DFT results

Formula  Symmetry  System  measured  Functional  Remark  Result
LaAg2Zn  No. 166  -  -  LAK  -  mean atomic volume 24.4 A^3/atom
Ba2SiS4  P21/m  -  -  r²SCAN  -  electron effective mass 0.94 mₑ
Ba2ZrMnO6  No. 225  -  -  AM05+U+SOC  not the ground state  net spin moment 0.30 μ_B/atom
MgWS4  No. 13  -3% (100) biaxial strain  -  GGA-PBEsol  -  mean atomic volume 19.6 A^3/atom
Sr2AuAs  No. 166  -  -  HSE  -  calculated Eg 0.64 eV
V6PdSb  No. 200  -  -  HSE  doubtful: it includes the strain energy of another functional's geometry  formation energy per atom -0.20 eV atom⁻¹
Pb2CdSnTe4  No. 99  -1.6% (110) biaxial strain  -  GGA-PBEsol  -  frequency of the lowest Γ-point optical mode (negative values denote imaginary frequencies) -32.11 1/cm
ZrTiPt2Si2  No. 115  -3% (001) biaxial strain  -  PBEsol on HSE06 bands with spin–orbit coupling  -  p-type carrier mobility at 300 K (orientational average) 195.3 cm²/Vs; in-plane averaged hole mobility μh (strained plane, T = 300 K) 214.5 cm²/Vs; hole mobility perpendicular to the strained plane at 300 K 156.8 cm²/Vs
Hf3ZrSn2  No. 115  -1.5% biaxial (001) strain at constant perpendicular cell length  -  PET-OMat-S (machine-learned potential)  -  elastic strain energy 5.824 meV atom⁻¹; average in-plane stress (tensile positive) -2.878 GPa
Cs2NaLi3F6  No. 5  -  -  GGA-PBEsol  doubtful  directionally averaged hole effective mass (harmonic mean) 1.720 mₑ
BaSnF6  No. 225  -  -  GGA-PBEsol  -  calculated Eg 5.86 eV
antiperovskite Ca3SnO  -  +2.25% (110) biaxial strain  unstrained Ca3SnO (Pm-3m): volume = 22.59 Å³/atom (diffraction)  PET-OMat-S+D3(BJ) (machine-learned potential)  -  mean atomic volume 22.7 A^3/atom
BaLa  P-6m2  on the lattice of BaSr  -  HSEsol  -  DOS within ~0.2 eV of EF 2.015 states/eV per atom; mean carrier speed at the Fermi energy 2.053 10⁵ m/s
TiRu3  P63/mmc  on the lattice of MoRu3  -  GGA-PBEsol  -  average nearest-neighbor distance 2.660 Å; average of the 12 shortest interatomic distances from the Ti site 2.688 Å
NbNiGe  No. 139  -  -  MACE-MPA-0 (machine-learned potential)  -  formation energy per atom -0.47 eV atom⁻¹
KMgSbCl6  No. 149  -  -  PBEsol+D3  doubtful  electron effective mass 0.97 mₑ